In the lab, unstrained VCo3 (P6/mmm) shows a volume of 11.21 Å³/atom (diffraction). r²SCAN gives VCo$_{3}$ (P6$_{3}$/mmc) (biaxial ε$_{∥}$ = +3%, (0001) plane) a volume per atom of 11.0 A^3/atom. r2SCAN+D3(BJ) predicts that N (Cmcm) (at 1.5 GPa) has a volume per atom of 16.3 A^3/atom. r2SCANh predicts that ordered Mg$_{0.25}$Cd$_{0.25}$Zn$_{0.5}$S (I-42m) (biaxial ε$_{∥}$ = +1.5%, (001) plane) has a calculated band gap of 3.12 eV. When unstrained Lu2O3 (cubic, Ia-3) is measured, the band gap is 5.8 eV. HSE06 gives Lu$_{2}$O$_{3}$ (Cmcm) (biaxial ε$_{∥}$ = -1%, (010) plane) a calculated smallest valence-to-conduction band gap at the same k-point of 4.305 eV and a median optical transition energy of 10.98 eV. SevenNet-l3i5 (machine-learned potential) gives HfTiVS6 (P3m1) (remark: doubtful: it includes the strain energy of another functional's geometry) an enthalpy of formation of -1.18 eV per atom. r²SCAN gives Au2CuSn (P4/mmm) a volume per atom of 17.4 A^3/atom. DD-RSH-CAM gives K$_{2}$MnBr$_{4}$ (I4/mmm) (remark: not the ground state) a calculated band gap of 5.29 eV. vdW-DF gives MnZnCd$_{2}$In$_{3}$ (C2/m) a calculated band gap of 0.00 eV. optB86b-vdW predicts that Co6PtGe4 (P3m1) has an enthalpy of formation of -0.09 eV per atom. TASK predicts that Ag$_{2}$HfSO$_{6}$ (Fm-3m) (remark: doubtful) has a harmonic mean of the directional hole effective masses of 4.740 m_0. PET-OMAD-S (machine-learned potential) predicts that Mo$_{4}$Cu$_{3}$ (Fmmm) (uniaxial ε_[001] = +3.6%, ε$_{⊥}$ = 0) has an E(ε) − E(0) of 15.43 meV per atom and a stress along the uniaxial loading direction (positive for tension) of 9.692 GPa. r2SCAN+rVV10 predicts that Hf$_{5}$PbSe$_{8}$ (C2/m) (biaxial ε$_{∥}$ = -2%, (100) plane) has a cell parameter a of 28.75 angstrom, a length of lattice vector b of 3.541 angstrom, a c lattice constant of 6.226 angstrom, a ρ of 9.108 g cm⁻³, a mean nearest-neighbour distance of 2.686 angstrom and a shortest center-to-vertex distance in the Se coordination polyhedron of 2.610 angstrom.